Simulation summary

Li6CaBr8 (space group Fm-3m) by HSE06 → calculated minimum direct band gap 5.99 eV
H1 Na1 S1 (space group P2_1/m, No. 11) by HSE06 → calculated minimum direct band gap 4.39 eV
O1 Rb2 Te1 (space group Cmc2_1, No. 36) by HSE06 → calculated minimum direct band gap 3.12 eV
B1 Cd1 F4 (space group C2/m, No. 12) by r2SCAN → calculated minimum direct band gap 3.92 eV
Bi4 O7 (space group Pnma, No. 62) by HSE06 → calculated minimum direct band gap 1.62 eV, calculated SOC-corrected band gap 1.55 eV; vs measured: Bi4 O7 (P-1): band gap = 1.82 eV (powder, UV-vis diffuse reflectance)
As3 Cl2 Li1 O4 (space group P1, No. 1) by HSE06 → calculated minimum direct band gap 4.22 eV
Li1 P3 Zn4 (space group R3m, No. 160) by LAK → calculated minimum direct band gap 1.53 eV
Ag2 Ga1 Te4 Tl1 (space group I-4, No. 82) by HSE06 → calculated minimum direct band gap 0.61 eV
As1 Br3 Sn3 (space group R3m, No. 160) by HSE06 → calculated minimum direct band gap 1.14 eV
chalcopyrite CuGaTe2 by HSE06 → calculated minimum direct band gap 1.33 eV, ρ 5.83 g/cc, energy above the lowest-energy combination of other phases -73 meV/atom; vs measured: band gap = 1.23 eV (chalcopyrite), density = 5.99 g/cm³ (chalcopyrite)
ordered NaTa0.5Nb0.5S2 (space group P-6m2, No. 187) by r2SCAN → calculated minimum direct band gap 1.27 eV
In2 Mg1 S4 (space group Imma, No. 74) by HSE06 → calculated minimum direct band gap 2.00 eV, ρ 4.09 g/cc, energy above the lowest-energy combination of other phases -22 meV/atom; vs measured: In2 Mg1 S4 (spinel, Fd-3m): density = 4.132 g/cm³ (X-ray density)